Simulation summary

formula; symmetry; system; theory; remark; result; measured
C₆H₁₂AgN₂O₈; #2; +2.4% biaxial strain in the (001) plane, other dimensions held; r2SCAN+D3(BJ)-ATM; -; DOS within ~0.4 eV of E_F 0.097 states/eV per atom; -
Pb₂ZnO₂Cl₂; #12; -1.5% biaxial strain in the (001) plane; HSE; -; calculated direct band gap 3.734 eV; -
MgTi3Cu4; R-3m; -; GGA-PBEsol; -; net magnetic moment μ 0.22 μ_B/atom; -
Ti₂V₄Pd₃; #42; +1.5% shear strain between [010] and [001]; r²SCAN; -; "mean distance to the closest neighbouring atom 2.567 Å; minimum first-shell coordination distance d_min of V 2.488 Å; distance from vanadium to the furthest atom in its first coordination sphere 3.126 Å"; -
Ti₂FeIr₂CuGa₂; #115; -; vdW-DF-cx; -; net magnetic moment μ 0.12 μ_B/atom; -
BaYSb; #139; -; GAM; -; heat of formation -0.51 eV atom⁻¹; -
IrGe₄; #152; -; HSE; -; calculated E_gap 0.00 eV; -
rhombohedral LaAlO3; R-3c; -; MACE-MPA-0+D3(BJ) (machine-learned potential); -; heat of formation -3.58 eV atom⁻¹; formation enthalpy = -1801.6 kJ/mol (perovskite, 298 K)
Au₂HfS₂Se; #12; -; GGA-PBEsol; -; "density ρ 8.095 g cm⁻³; mean distance to the closest neighbouring atom 2.403 Å; b-axis length 3.790 Å; length of lattice vector c 8.517 Å; cell angle beta (conventional cell) 103.9 °; mean distance between the gold site and the 7 closest atoms 2.955 Å"; -
Pd₂AgSb; #123; -; DFT-LDA; -; "DOS within ~0.2 eV of E_F 0.465 states/eV per atom; Fermi velocity averaged over the Fermi surface 6.345 10⁵ m/s"; -
Pb₂ZrTiO₆; #123; -; DFT-LDA; -; calculated E_gap 1.56 eV; -
GeS₂; #122; +3% uniaxial strain along [001]; HSE; -; calculated E_gap 3.76 eV; unstrained GeS2 (amorphous): optical gap = 3.15 eV
Sc₆GeC; #10; -; r²SCAN; -; volume 22.4 A^3/atom; -
PtCu₅; #123; -; HSE; -; heat of formation -0.07 eV atom⁻¹; -
Zr₃Ti₂VNi₂; #5; -; GGA-PBEsol; -; heat of formation -0.09 eV atom⁻¹; -
HfZrCu₂Ga₂; #187; -1% uniaxial strain along [0001]; HSE; -; volume 16.4 A^3/atom; -
Pd₄AuIn; #12; -; DFT-LDA; -; DOS within ~0.2 eV of E_F 0.499 states/eV per atom; -
1T-PdSe₂; -; +2% uniaxial strain along [1-100]; WC; -; volume 19.9 A^3/atom; unstrained PdSe2 (Pbca): volume = 21.20 Å³/atom (diffraction)
SnSiO4; Cmmm; -; HSE; -; calculated E_gap 4.02 eV; -
MoCd12; Im-3; -; MACE-MPA-0 (machine-learned potential); -; "G_VRH 12.23 GPa; Hill-averaged Young's modulus 34.01 GPa; C11 66.85 GPa; C12 43.85 GPa; C44 12.75 GPa; VRH Poisson's ratio 0.390"; -
VTiSi₄; #22; -; GGA-PBEsol; -; volume 13.1 A^3/atom; -
Co2Cu2Al3; I4mm; -; r2SCAN+rVV10; -; net magnetic moment μ 0.18 μ_B/atom; -
TaAlF₅; #71; -; r²SCAN; doubtful: a missing or small moment may come from starting with too little spin, or none; DOS within ~0.2 eV of E_F 1.211 states/eV per atom; -
Ca4Mn3Zn; Pmm2; -; BEEF-vdW; -; net magnetic moment μ 1.32 μ_B/atom; -
Sb₂Ga₂SSe₅; #8; -; rev-vdW-DF2; -; heat of formation -0.37 eV atom⁻¹; -
HfGe₂SSe₅; #8; -; DFT-LDA; -; DOS within ~0.2 eV of E_F 0.250 states/eV per atom; -
GaAl₃N₂As₂; #8; -; AM05; -; DOS within ~0.2 eV of E_F 0.045 states/eV per atom; -
GdAgOSe; P4/nmm; +1.5% biaxial strain in the (001) plane; GGA-PBEsol; -; volume 18.1 A^3/atom; -
MnFe2CoNi; Fmm2; +1% uniaxial strain along [010]; HSE; -; "DOS within ~0.2 eV of E_F 0.361 states/eV per atom; spin polarization around the Fermi energy -42.98 %; maximum site-projected spin moment 3.541 μ_B"; -
NiPt; #10; +1% uniaxial strain along [001]; HSE; -; net magnetic moment μ 0.68 μ_B/atom; unstrained Ni0.5Pt0.5 (alloy, Fm-3m): saturation moment per atom = 0.22 μB (average moment per atom)
CeRuBiO; #129; -; MACE-MPA-0 (machine-learned potential); without LO-TO splitting; highest optical phonon frequency at Γ 319 cm-1; -
cubic CsHgCl₃; -; -; DFT-LDA; -; volume 28.5 A^3/atom; volume = 32.20 Å³/atom (diffraction)